{"formula": "TaWMoP3", "sg": "Cm", "case": "(100) biaxial strain, ε = -3%", "xc": "PBE", "lattice constant a [Å]": 8.730, "lattice constant b [Å]": 3.169, "lattice constant c [Å]": 6.338, "density [g/cm³]": 10.64, "mean distance to the nearest neighbour [Å]": 2.424, "shortest distance from P to its first shell of neighbours [Å]": 2.403}
{"formula": "Fe2Ni4GeSi", "sg": "P4/mmm", "xc": "LDA", "lattice constant a [Å]": 3.501, "lattice constant c [Å]": 6.936, "density [g/cm³]": 8.736, "mean distance to the nearest neighbour [Å]": 2.444, "shortest distance from Fe to its first shell of neighbours [Å]": 2.434, "longest distance from Fe to its first shell of neighbours [Å]": 2.494}
{"formula": "InGa2Al2Sb5", "sg": "Imm2", "case": "pressure: 6 GPa", "xc": "PBEsol", "lattice constant a [Å]": 4.259, "lattice constant b [Å]": 4.265, "lattice constant c [Å]": 30.06, "density [g/cm³]": 5.576, "mean distance to the nearest neighbour [Å]": 2.593, "shortest distance from Al to its first shell of neighbours [Å]": 2.584}
{"formula": "Hg2SnSe4", "sg": "I-4", "xc": "LDA", "lattice constant a [Å]": 5.728, "lattice constant c [Å]": 11.40, "density [g/cm³]": 7.417, "mean distance to the nearest neighbour [Å]": 2.583, "shortest distance from Se to its first shell of neighbours [Å]": 2.554, "longest distance from Se to its first shell of neighbours [Å]": 2.654, "measured": "a = 5.777, c = 11.557 Å (diffraction), density = 7.03 g/cm³ (thiogallate (defect chalcopyrite))"}
{"formula": "Tl2InBr3", "sg": "Cmmm", "xc": "PBEsol", "lattice constant a [Å]": 5.515, "lattice constant b [Å]": 16.56, "lattice constant c [Å]": 3.898, "density [g/cm³]": 7.121, "mean distance to the nearest neighbour [Å]": 3.373}
{"formula": "SnSi5C6", "sg": "P3m1", "xc": "r2SCAN", "lattice constant a [Å]": 3.159, "lattice constant c [Å]": 15.59, "density [g/cm³]": 4.080, "mean distance to the nearest neighbour [Å]": 1.897, "shortest distance from Si to its first shell of neighbours [Å]": 1.839, "longest distance from Si to its first shell of neighbours [Å]": 1.928}
{"formula": "AuGa3", "sg": "Pm-3n", "xc": "r2SCAN", "lattice constant a [Å]": 5.207, "density [g/cm³]": 9.552, "mean distance to the nearest neighbour [Å]": 2.680, "shortest distance from Au to its first shell of neighbours [Å]": 2.911, "longest distance from Au to its first shell of neighbours [Å]": 2.911}
{"formula": "NbMo3S8", "sg": "P-6m2", "case": "(0001) biaxial strain, ε = -3%", "xc": "PBE+D3(BJ)", "lattice constant a [Å]": 3.089, "lattice constant c [Å]": 24.22, "density [g/cm³]": 5.286, "mean distance to the nearest neighbour [Å]": 2.395, "shortest distance from Nb to its first shell of neighbours [Å]": 2.424, "longest distance from Nb to its first shell of neighbours [Å]": 2.424}
{"formula": "Si4GeC3", "sg": "P-43m", "case": "-0.5% uniaxial strain along [111]", "xc": "PBE", "lattice constant a [Å]": 4.691, "density [g/cm³]": 3.555, "mean distance to the nearest neighbour [Å]": 2.004, "shortest distance from Ge to its first shell of neighbours [Å]": 2.221, "longest distance from Ge to its first shell of neighbours [Å]": 2.223, "mean transverse strain [%]": 0.091}
{"formula": "Cu2CdSnTe2S2", "sg": "Fmm2", "xc": "PBEsol", "lattice constant a [Å]": 8.269, "lattice constant b [Å]": 8.278, "lattice constant c [Å]": 11.59, "density [g/cm³]": 5.673, "mean distance to the nearest neighbour [Å]": 2.422, "shortest distance from Sn to its first shell of neighbours [Å]": 2.504}
{"formula": "Co6CrGe6", "sg": "P6/mmm", "xc": "PBE", "lattice constant a [Å]": 5.029, "lattice constant c [Å]": 7.699}
{"formula": "RuCo4Si10", "sg": "I4/mmm", "case": "(001) biaxial strain, ε = +2%", "xc": "PBE", "lattice constant a [Å]": 3.852, "lattice constant c [Å]": 27.14, "density [g/cm³]": 5.093, "mean distance to the nearest neighbour [Å]": 2.337, "shortest distance from Si to its first shell of neighbours [Å]": 2.324, "longest distance from Si to its first shell of neighbours [Å]": 2.724}
{"formula": "NaCl-type ZrS", "xc": "PBEsol", "lattice constant a [Å]": 5.161, "density [g/cm³]": 5.957, "mean distance to the nearest neighbour [Å]": 2.581, "measured": "a = 5.152 Å (NaCl type, 298 K)"}
{"formula": "FePdCo2", "sg": "I4/mmm", "case": "(001) biaxial strain, ε = +2.4%", "xc": "r2SCAN", "lattice constant a [Å]": 3.749, "lattice constant c [Å]": 7.120, "density [g/cm³]": 9.294, "mean distance to the nearest neighbour [Å]": 2.585, "shortest distance from Fe to its first shell of neighbours [Å]": 2.585, "longest distance from Fe to its first shell of neighbours [Å]": 2.651}
{"formula": "LaRh3Co3Sn4", "sg": "P-6m2", "xc": "PBE", "lattice constant a [Å]": 7.557, "lattice constant c [Å]": 4.003}
{"formula": "IrCo2", "sg": "P3m1", "case": "uniaxial strain ε = +1% along [1-100]", "xc": "PBE", "lattice constant a [Å]": 2.661, "lattice constant c [Å]": 12.27, "density [g/cm³]": 13.78, "mean distance to the nearest neighbour [Å]": 2.526, "shortest distance from Co to its first shell of neighbours [Å]": 2.458, "longest distance from Co to its first shell of neighbours [Å]": 2.661}
{"formula": "As2S3", "sg": "P-1", "case": "uniaxial strain ε = -2.25% along [100]", "xc": "PBE+D3(BJ)", "lattice constant a [Å]": 5.679, "lattice constant b [Å]": 8.705, "lattice constant c [Å]": 10.04, "density [g/cm³]": 3.473, "mean distance to the nearest neighbour [Å]": 2.280, "shortest distance from S to its first shell of neighbours [Å]": 2.270, "measured": "As2S3 (P-1): a = 5.758, b = 8.717, c = 10.268 Å (single crystal, single-crystal X-ray diffraction, on the paper's own axes); unstrained As2S3 (orpiment, P21/c): density = 3.5 g/cm³"}
{"formula": "InGa2Al3N6", "sg": "Cm", "case": "uniaxial strain ε = +3% along [100]", "xc": "PBEsol", "lattice constant a [Å]": 5.716, "lattice constant b [Å]": 9.516, "lattice constant c [Å]": 5.139, "density [g/cm³]": 4.982, "mean distance to the nearest neighbour [Å]": 1.928, "shortest distance from Ga to its first shell of neighbours [Å]": 1.960}
{"formula": "3R-NbS2", "sg": "R3m", "xc": "PBE+D3(BJ)", "lattice constant a [Å]": 3.301, "lattice constant c [Å]": 17.66, "density [g/cm³]": 4.694, "mean distance to the nearest neighbour [Å]": 2.464, "measured": "a = 3.33, c = 17.891 Å (rhombohedral), density = 4.4 g/cm³ (rhombohedral, 298 K)"}
{"formula": "WReS2Se2", "sg": "P3m1", "xc": "r2SCAN+D3(BJ)", "lattice constant a [Å]": 3.232, "lattice constant c [Å]": 12.63, "density [g/cm³]": 8.602, "mean distance to the nearest neighbour [Å]": 2.438}
{"formula": "Sn4C3Ge", "sg": "P3m1", "case": "at 2 GPa", "xc": "rev-vdW-DF2", "lattice constant a [Å]": 3.682, "lattice constant c [Å]": 12.67, "density [g/cm³]": 6.510, "mean distance to the nearest neighbour [Å]": 2.247, "shortest distance from C to its first shell of neighbours [Å]": 2.194, "longest distance from C to its first shell of neighbours [Å]": 2.233}
{"formula": "ordered In0.5Ga0.5As", "sg": "R-3m", "xc": "PBE", "lattice constant a [Å]": 3.945, "lattice constant c [Å]": 19.29, "density [g/cm³]": 6.409, "mean distance to the nearest neighbour [Å]": 2.748, "shortest distance from As to its first shell of neighbours [Å]": 2.705, "longest distance from As to its first shell of neighbours [Å]": 2.875}
{"formula": "Mg3Zn2O5", "sg": "I4/mmm", "xc": "PBE", "lattice constant a [Å]": 3.029, "lattice constant c [Å]": 21.43, "density [g/cm³]": 4.791, "mean distance to the nearest neighbour [Å]": 2.126, "shortest distance from Zn to its first shell of neighbours [Å]": 2.142, "longest distance from Zn to its first shell of neighbours [Å]": 2.173}
{"formula": "La2GaScO6", "sg": "P4/mmm", "case": "pressure: 20 GPa", "xc": "LDA", "lattice constant a [Å]": 3.821, "lattice constant c [Å]": 7.542, "density [g/cm³]": 7.366, "mean distance to the nearest neighbour [Å]": 2.034, "shortest distance from O to its first shell of neighbours [Å]": 1.823, "longest distance from O to its first shell of neighbours [Å]": 1.949}
{"formula": "AuAgTe4", "sg": "P2/c", "xc": "PBEsol", "lattice constant a [Å]": 8.844, "lattice constant b [Å]": 4.356, "lattice constant c [Å]": 10.09, "density [g/cm³]": 8.428, "mean distance to the nearest neighbour [Å]": 2.702, "β of the conventional cell [°]": 124.3, "measured": "b = 4.478 Å (X-ray structure refinement, on the paper's own axes), density = 8.16 g/cm³ (sylvanite, from specific gravity)"}
{"formula": "Fe3TlSe3", "sg": "P63/m", "case": "spins ferromagnetic", "xc": "PBE", "lattice constant a [Å]": 8.946, "lattice constant c [Å]": 4.199, "density [g/cm³]": 6.949, "mean distance to the nearest neighbour [Å]": 2.574}
{"formula": "ordered Sn0.25Si0.25Ge0.5", "sg": "I-42d", "case": "uniaxial strain ε = +1% along [001]", "xc": "PBE", "lattice constant a [Å]": 5.891, "lattice constant c [Å]": 11.84, "density [g/cm³]": 4.723, "mean distance to the nearest neighbour [Å]": 2.503, "shortest distance from Ge to its first shell of neighbours [Å]": 2.447, "longest distance from Ge to its first shell of neighbours [Å]": 2.672}
{"formula": "ZrTiSi4", "sg": "F222", "xc": "PBE", "lattice constant a [Å]": 4.966, "lattice constant b [Å]": 8.493, "lattice constant c [Å]": 8.810, "density [g/cm³]": 4.494, "mean distance to the nearest neighbour [Å]": 2.609}
{"formula": "ordered Cd0.4Zn0.6O", "sg": "Immm", "case": "pressure: 4 GPa", "xc": "PBE", "lattice constant a [Å]": 3.097, "lattice constant b [Å]": 4.191, "lattice constant c [Å]": 18.14, "density [g/cm³]": 7.066, "mean distance to the nearest neighbour [Å]": 2.069, "mean distance from the Cd site to its 8 nearest neighbours [Å]": 2.539}
{"formula": "BN", "sg": "P-6m2", "xc": "rev-vdW-DF2", "lattice constant a [Å]": 2.512, "lattice constant c [Å]": 6.498, "density [g/cm³]": 2.321, "mean distance to the nearest neighbour [Å]": 1.450, "measured": "a = 2.504, c = 6.661 Å (α, hexagonal); BN (phase not stated): density = 2.27 g/cm³ (ceramic)"}
{"formula": "TiMoAlC", "sg": "P-3m1", "case": "pressure: 4 GPa", "xc": "PBEsol", "lattice constant a [Å]": 2.996, "lattice constant c [Å]": 13.36, "density [g/cm³]": 5.845, "mean distance to the nearest neighbour [Å]": 2.248, "shortest distance from Ti to its first shell of neighbours [Å]": 2.075, "longest distance from Ti to its first shell of neighbours [Å]": 2.075}
{"formula": "SnPtS2Se2", "sg": "P3m1", "xc": "PBE+D3(BJ)", "lattice constant a [Å]": 3.695, "lattice constant c [Å]": 22.02, "density [g/cm³]": 6.836, "mean distance to the nearest neighbour [Å]": 2.540}